DFT results

formula & space group & case & measured & method & remark & result \\
\hline
Cd1 Hg1 Te4 Zn2 & Pmm2 & V(Zn)× defect, 32-atom simulation cell & - & HLE16 & - & calculated largest energy gap near the Fermi level 1.345 eV; calculated HOMO-LUMO energy gap ΔE_HL 0.000 eV \\
Co3 Ga2 Zn1 & P4/mmm & - & - & r²SCAN+rVV10 & - & cell volume per atom 11 Å^3/atom \\
Hf2 S4 Se2 Sn1 & Cm & - & - & r²SCAN+D3(BJ) & - & formation energy from the elements -1.3 eV/atom \\
Br6 In1 Sc1 Tl2 & R3 & Sc(Tl)× defect (site 2 of 2), 30-atom simulation cell & - & DFT (PBEsol) & doubtful: the moment doesn't fit the electron count, so bands are partly filled on this k-mesh & net spin magnetization integrated over the cell 1.784 μB; maximum local spin moment 0.511 μB \\
zinc oxide & - & H(O) defect, 1 of 24 replaced & - & DFT (r2SCAN) & - & unit-cell edge length a 3.234 Å; unit-cell parameter c 5.245 Å; mean dopant-site bond length (CN = 4) 2.066 Å; ΔV_atom/V_atom 0.559 % \\
WC-type tantalum nitride & - & - & volume 10.78 Å³/atom (diffraction) & optB86b-vdW & - & cell volume per atom 11 Å^3/atom \\
Co1 Si3 Zr1 (100) surface & Cmmm & 3.8 Å thick film & - & SevenNet-0 (machine-learned potential) & - & surface formation energy 1.5 J m⁻² \\
Ni2 Rh1 Sc3 Sn3 & - & (10-10) slab, roughly 13 angstroms thick, using the ordered phase's crystallographic axes, outermost scandium atoms replaced by hafnium & - & DFT (PBEsol) & - & mean nearest-neighbour (NN) spacing 2.636 Å; separation of the outermost nuclei along the surface normal 10.84 Å; shortest interatomic distance between a substituted site and the remainder of the film 2.619 Å \\